Calculated properties

| Formula | Space group | Case | Method | Remark | Result | measured |
|---|---|---|---|---|---|---|
| S3Zr | No. 11 | +0.75% uniaxial strain along [100] | HSE06+D3(BJ) | - | calculated band gap 1.90 eV | unstrained S3Zr (monoclinic, P21/m): optical gap = 2.17 eV (single crystal, optical transmission) |
| As3B3GaSb | No. 8 | - | r2SCAN | - | avg. NN distance at the B site (4 neighbors) 2.176 Å | - |
| Li2ZrF6 | P-31m | - | r²SCAN-L | - | average volume per atom 10.8 A^3/atom | volume = 11.12 Å³/atom (diffraction) |
| HfO3Pb | No. 8 | - | r2SCAN | - | average volume per atom 14.3 A^3/atom | HfO3Pb (Pbam): volume = 14.10 Å³/atom (100 K, diffraction) |
| C3In2N6 | No. 155 | - | SCAN+rVV10 | - | average volume per atom 14.2 A^3/atom | - |
| LiNaO4Te | No. 82 | - | SCAN0 | - | average volume per atom 15.7 A^3/atom | - |
| CN5Nb6 | No. 187 | - | SOGGA | - | ΔHf -1.21 eV/atom | - |
| BaCaMgTe3 | No. 63 | +1.5% biaxial strain in the (100) plane | PBEsol | - | average volume per atom 33.8 A^3/atom | - |
| AlN3Sc2 | No. 12 | +1.5% shear strain between [010] and [100] | r2SCAN | - | calculated band gap 0.73 eV | - |
| ordered Sn0.25Si0.75 | No. 187 | +1% uniaxial strain along [0001] | PET-OMat-S (machine-learned potential) | - | average volume per atom 24.1 A^3/atom | - |
| CoCuPd8 | Cmmm | at 3 GPa | PBEsol | - | lowest optical phonon frequency at Γ (imaginary shown as negative) 91.37 cm-1 | - |
| Cu2GeMgTe4 | No. 121 | - | r2SCAN | doubtful | average electron effective mass 0.29 m_e | - |
| Mg4NiRh | No. 65 | -1% biaxial strain in the (010) plane | PET-OMat-S (machine-learned potential) | without LO-TO splitting | highest Γ-point phonon frequency 312 cm-1 | - |
| L12 Mn3Pt | Pm-3m | -1.2% uniaxial strain along [110] | HSE06 | doubtful: the cells may differ in a second way, such as a distortion that only some of them made, so their differences needn't come from the stated change; without LO-TO splitting | highest Γ-point phonon frequency 262 cm-1 | - |
| As2CuNiSr2 | No. 187 | - | PBEsol | - | lowest optical phonon frequency at Γ (imaginary shown as negative) 77.07 cm-1; basal-plane resistivity due to electron-phonon scattering at 300 K 15.78 μΩ cm; e-ph coupling constant 0.214; average distance an electron travels between collisions at 300 K 10.10 nm | - |
| AsMgPt | No. 216 | - | PET-OMat-S (machine-learned potential) | - | Hill shear modulus 19.35 GPa; Young's modulus (Voigt–Reuss–Hill average) 54.29 GPa; single-crystal elastic constant C11 107.2 GPa; single-crystal elastic constant C12 85.60 GPa; single-crystal elastic constant C44 28.62 GPa; Poisson's ratio (Hill) 0.403 | - |
| CuAsS2 | Pnma | - | PBEsol | - | transverse wave speed cT in a polycrystalline solid 2.612 km/s; Debye temperature (elastic) 327.6 K | - |
| alpha-quartz GeO2 | - | -0.8% uniaxial strain along [1-100] | rigid-ion Morse (force field) | - | strain energy 0.140 meV/atom; uniaxial normal stress (compression negative) -0.354 GPa | - |
| AuTiZn4 | No. 191 | - | SevenNet-0 (machine-learned potential) | - | incompressibility 127 GPa | - |
| LiNaSe4SnZn | No. 7 | - | r2SCAN | - | avg. NN distance at the Sn site (4 neighbors) 2.546 Å | - |
| InGa5Te3Se3 | Cm | +1% uniaxial strain along [010] | PET-OMAD-S+D3(BJ) (machine-learned potential) | - | lowest optical phonon frequency at Γ (imaginary shown as negative) 37.05 cm-1 | - |
| AlLa2LuO6 | No. 148 | - | r²SCAN+D3(BJ) | - | average high-frequency dielectric constant 4.444; directionally averaged long-wavelength refractive index 2.108; signed birefringence (nε − nω) -0.086 | - |
| CsCl-type CoZr | - | - | HSE06 | not the ground state | calculated band gap 0.00 eV | - |
| H3Li2Rb | No. 71 | - | r²SCAN+D4 | - | average volume per atom 13.1 A^3/atom | - |
| ScZn5 | No. 216 | - | HSE06 | - | calculated band gap 0.00 eV | - |
| BaSe3 | No. 12 | - | r²SCAN+D3(BJ) | - | average volume per atom 29.0 A^3/atom | BaSe3 (P-421m): volume = 28.15 Å³/atom (diffraction) |
| Cd4Hg2SeTe5 | No. 156 | - | PBEsol | without LO-TO splitting | highest Γ-point phonon frequency 165 cm-1 | - |
| MoV | No. 129 | - | LDA | without LO-TO splitting | highest Γ-point phonon frequency 332 cm-1 | - |
| In2LaN5Sc2 | No. 44 | - | PBEsol | without LO-TO splitting | highest Γ-point phonon frequency 580 cm-1 | - |
| At4AuIn | No. 82 | - | MGGAC | - | calculated band gap 1.79 eV | - |
| At3KRb2 | No. 164 | - | DD-r²SCANH | - | calculated minimum direct band gap 5.363 eV | - |
| BeCdP4Si2 | No. 82 | - | PBEsol | - | average high-frequency dielectric constant 10.75; directionally averaged long-wavelength refractive index 3.278 | - |